Computed values

ZrKO3 in C2/m, monoclinic was studied in LAK, where its calculated Eg equals 3.85 eV.
Within PBEsol+D3(BJ), Cd2Mg2SSe3 in Cm, monoclinic is found to have a calculated Eg of 1.29 eV.
EuLiTeH in P4/nmm was studied in mBEEF, where its calculated Eg equals 0.24 eV.
Within DFT-HSE06, InCuY2C in P4/mmm, tetragonal is found to have a calculated Eg of 0.00 eV.
Within DFT-HSE06, PtNiTi6 in Pm-3, cubic (1/1 superlattice) is found to have a calculated Eg of 0.00 eV.
Within EV93, Ru2SiGe in P-3m1 (3 + 3 superlattice) is found to have a calculated Eg of 0.00 eV. When RuSi0.5Ge0.5 (alloy, P213) is measured, the band gap is 0.2 eV (electrical transport).
Zn2Rb2AsP in P-6m2, hexagonal (1/1 superlattice) was studied in HSEsol, where its calculated Eg equals 1.11 eV.
Within DD-r²SCANH, ZnSe (zinc selenide) is found to have a calculated Eg of 2.77 eV. Experimentally, it has a band gap of 2.6 eV (0 K).
Sc2LiNaS4 in P3m1, trigonal (1/1 superlattice) was studied in revM11, where its calculated Eg equals 7.56 eV.
GaAlZnV in I-4m2, tetragonal (1/1 superlattice) was studied in DFT-PBEsol, where its calculated Eg equals 0.00 eV.
Y4GePTe2 in Cmmm, orthorhombic was studied in DFT-HSE06, where its calculated Eg equals 0.00 eV.
Zr2SnPt in Amm2 (1 + 1 superlattice) was studied in DFT-r2SCAN, where its calculated Eg equals 0.00 eV.